r2SCAN predicts that the (21-30) surface of wurtzite MgSe (P63mc) has a surface energy of 0.52 J/m². spin-polarised G0W0@r2SCAN predicts that Ga2V2S5 (P-3m1) (start: r²SCAN) has a margin from the conduction edge up to the lowest empty d level by G0W0 from r2SCAN of 1.31 eV. r2SCAN+rVV10 predicts that As₂S₂Te (P2₁/c) has a calculated least direct gap of 1.66 eV. r2SCAN+rVV10 predicts that Fe4VSe5 (P4/n) has a volume of 20.6 Å³ per atom. Slack's formula on rev-vdW-DF2's elastic constants predicts that S₆SbScSn₂ (P1) has a lattice thermal conductivity at 300 K by Slack's formula of 0.8 W/(m K). HSE06 gives Mg₇Sb₂Si₂ (Cmm2) a calculated band gap of 0.61 eV. r2SCAN predicts that ClFe₂O₁₀P₃ (C2) has a density of 2.69 g/cm³, an energy above competing phases of 25 meV/atom and a cohesive energy of 5.12 eV/atom. r2SCAN+DMFT at 600 K with a fixed double counting predicts that Al₇Co₂Fe₅ (P4/mmm) has a magnetic ions' share of the states at the poorer edge of the gap by DMFT, taken as 0 if there is no gap or a wide band sets it of 0.00 %. r2SCAN+rVV10 gives Se₅SnZn₃ (C222₁) a formation energy of -0.68 eV per atom. r2SCAN gives Al₂Si₂Y (011̄1) (P3̄m1) a surface energy of 0.86 J/m². r2SCAN+U predicts that Li3La8Mn2Sb3O24 (P-1) (remark: the magnetic order is undecided) has a net magnetic moment of 0.05 μB per atom. r2SCAN predicts that LuWN3 (Pnma) has a shear modulus of 156 GPa and a Young's modulus of 392 GPa. PBEsol+DMFT at 600 K with a fixed double counting, paramagnetic gives Ca₂La₄N₆Ni₃ (I4/mmm) a paramagnet's gap by DMFT of 0.0 eV, a mass enhancement by DMFT of 1.53, an electronic heat capacity coefficient γ by DMFT, per formula unit of 22.8 mJ/(mol K²), a largest instantaneous local moment along one axis by DMFT of 1.08 μB and a paramagnet's largest lasting local moment along one axis by DMFT of 0.25 μB. r2SCAN predicts that As₃GeRu₄ (R3) has a density of 9.37 g/cm³, an energy above competing phases of 170 meV/atom, a cohesive energy of 4.86 eV/atom and a states at Fermi level of 0.60 per eV per atom. r2SCAN predicts that CuF₇SrZn (P2₁) has a net magnetic moment of 0.00 μB per atom. r2SCAN predicts that C₆Si₂Sn₂Ti₉ (P3̄m1) has a net magnetic moment of 0.00 μB per atom. r2SCAN+rVV10 predicts that Ba₂Pb₂Sn₄Sr (C2/m) has a net magnetic moment of 0.00 μB per atom. r2SCAN+U predicts that WO2 (P21/c) has a volume of 12.0 Å³ per atom. Experimentally, it has a volume of 11.09 Å³/atom (diffraction). r2SCAN gives Gd₂O₅Ru (P2₁/c) a volume of 12.0 Å³ per atom. r2SCANh gives O₈W₃Zn₂ (P2₁3) a calculated band gap of 2.19 eV. r2SCAN+rVV10 predicts that La2BiS5 (P21/m) has a density of 5.43 g/cm³, an energy above competing phases of 18 meV/atom and a cohesive energy of 5.04 eV/atom. r2SCAN gives Fe₄HfP₂ (2 0 1) (P4₂/mnm) a surface energy of 1.85 J/m². r2SCAN+U gives Fe₃NaO₉Pt₂ (R3̄c) a gain of the lowest order found, collinear or not, over the try's own of 17.6 meV per magnetic atom, a gain of a non-collinear order with the crystal held of 20.0 meV per magnetic atom, an angle between the nearest spins that lie on no one line of 120 °, a gain of a non-collinear order over the lowest collinear one of 17.6 meV per magnetic atom, a gain of a non-coplanar order over the lowest flat or collinear one of 0.0 meV per magnetic atom and a lead of the lowest order, collinear or not, over parallel spins of 244 meV per magnetic atom. r2SCAN+U predicts that EuO₄PrTi (Cc) has a density of 6.93 g/cm³ and an energy above competing phases of 18 meV/atom. r2SCAN gives cubic Laves phase CaNi₂ a shear modulus of 44 GPa and a Young's modulus of 116 GPa. PBEsol gives the (10-12) surface of Mn2AlC (P63/mmc) a surface energy of 2.21 J/m². r2SCAN predicts that BC₂NaO₆ (C2) has a density of 2.19 g/cm³, an energy above competing phases of 12 meV/atom and a cohesive energy of 5.77 eV/atom. r2SCAN gives NiPt₅Sr₃ (R3̄m) a density of 12.30 g/cm³, an energy above competing phases of 62 meV/atom, a cohesive energy of 5.04 eV/atom and a states at Fermi level of 0.51 per eV per atom. HSE06 predicts that AsOYZn (P4/nmm) has a calculated least direct gap of 1.81 eV and a density of 5.89 g/cm³. As measured, it has a band gap of 1.9 eV (optical). r2SCAN+rVV10 gives hexagonal MoP a net magnetic moment of 0.00 μB per atom. r2SCAN gives B₃BiSc₄ (P1̄) a calculated band gap of 0.00 eV. r2SCAN predicts that BiLaSiV₃ (Pmm2) has a largest atomic moment of 1.59 μB, a magnetisation of 0.00 T, a size of the spin polarisation at Fermi level of 0.00 % and a lead of parallel spins over the best other order of -6 meV per magnetic atom.